Computed values

We ran LDA on a (110)-oriented film of K$_{2}$SiF$_{6}$ (potassium hexafluorosilicate) (~12 Å thick, outermost F replaced by Br) and found that its electron affinity χ is 2.89 eV.
When a sheet of α-GeSe (Pnma) (1 layer) is calculated with HSE06@PBE, the electron affinity χ is 3.14 eV. As measured, GeSe (Pnma) has an electron affinity of 4.27 eV (ionisation energy less the band gap).
When a two-dimensional (2D) nanosheet of orthorhombic MoWSe$_{4}$ (Pmmn, no. 59) (2 ML) is calculated with optB88-vdW, the electron affinity χ is 4.05 eV.
When the (11$\bar{2}$0) surface plane of hexagonal TiRbPBr$_{2}$ (P$\bar{6}$m2, no. 187) (film thickness 6.3 Å) is calculated with PBE, the electron affinity χ is 3.02 eV.
We ran WC on the (11$\bar{2}$0) surface plane of trigonal Be$_{2}$CaCS (P3m1, no. 156) (film thickness 6.9 Å) and found that its electron affinity χ is 1.36 eV.
When the (110) surface of zinc-blende InP (F-43m) (12.6 Å film) is calculated with PBE, the electron affinity χ is 4.19 eV. When it is measured, the electron affinity is 4.38 eV (single crystal, (110) face, photoelectric threshold minus gap).
When the (100) surface plane of orthorhombic HgCdS$_{2}$ (Pmn2$_{1}$, no. 31) (film thickness 8.3 Å) is calculated with HSE06@PBE, the electron affinity χ is 4.28 eV.
When the (010) surface of BaPI (Cc) (12.7 Å film) is calculated with r²SCAN (remark: doubtful: the cells may differ in a second way, such as a distortion that only some of them made, so their differences needn't come from the stated change), the electron affinity χ is 3.82 eV.
We ran PBE on the (001) surface plane of c-silicon (H-passivated thin film, t = 5.4 Å) and found that its electron affinity χ is 3.37 eV.
When the (010) surface plane of alumotantite (aluminum tantalate) (film thickness 16.9 Å) is calculated with PBEsol, the electron affinity χ is 3.79 eV.
When the (001) surface plane of orthorhombic GeSi$_{3}$ (Cmcm, no. 63) (H-passivated thin film, t = 5.9 Å) is calculated with PBE, the electron affinity χ is 3.30 eV.
When neutral sulfur on the selenium site in a sheet of WSSe (simulation box of 36 atoms) is calculated with PBE (remark: doubtful), the electron affinity χ is 3.93 eV.
When the (110) surface plane of orthorhombic SnHfS$_{4}$ (Imma, no. 74) (film thickness 10.3 Å) is calculated with PBE0@PBE, the electron affinity χ is 4.52 eV.
We ran PBEsol on the (110) surface plane of cubic gallium phosphide (film thickness 11.7 Å) and found that its electron affinity χ is 4.31 eV. In experiments on the (110) surface of GaP (F-43m), the electron affinity is 3.45 eV (single crystal, (110) face, cleaved surface, approximate preliminary value, photoemission).
We ran PBEsol on a two-dimensional (2D) nanosheet of ScSb$_{3}$Te$_{6}$ and found that its electron affinity χ is 4.29 eV.
When the (11$\bar{2}$0) surface plane of rhombohedral AgInTe$_{2}$ (silver indium telluride) (R3m, no. 160) (film thickness 4.6 Å) is calculated with PW91, the electron affinity χ is 3.85 eV.
We ran PBE0@PBE on the (11-20) surface of CdZnTe2 (R3m) (4.4 Å film) and found that its electron affinity χ is 2.58 eV.
We ran WC on the (11$\bar{2}$0) surface plane of hexagonal CaKCO$_{3}$F (P$\bar{6}$m2, no. 187) (film thickness 10.3 Å) and found that its electron affinity χ is 1.06 eV.
When a (11$\bar{2}$0)-oriented film of GaInNAs (~7 Å thick, indexed on the ordered crystal's axes, outermost As replaced by P) is calculated with r²SCAN, the electron affinity χ is 4.61 eV.
We ran PBEsol on the (010) surface plane of orthorhombic Ta$_{2}$O$_{5}$ (tantalum pentoxide) (Cmmm, no. 65) (film thickness 13.0 Å) and found that its electron affinity χ is 4.75 eV. When Ta2O5 (phase not stated) is measured, the electron affinity is 3.3 eV.
When the (111) surface plane of fluorite cadmium fluoride (film thickness 9.5 Å) is calculated with PBEsol, the electron affinity χ is 5.33 eV. In the lab, CdF2 (fluorite, Fm-3m) shows an electron affinity of 4 eV (single crystal, photoemission yield).
When the (110) surface plane of chalcopyrite SnMgAs$_{2}$ (film thickness 4.3 Å) is calculated with LDA, the electron affinity χ is 4.30 eV.
We ran PBE on the (11-20) surface of GeSiCSn (R3m) (7.5 Å film) and found that its electron affinity χ is 4.29 eV.
When the (100) surface plane of monoclinic Sc$_{4}$O$_{3}$Se$_{2}$S (C2, no. 5) (film thickness 4.4 Å) is calculated with LDA, the electron affinity χ is 3.97 eV.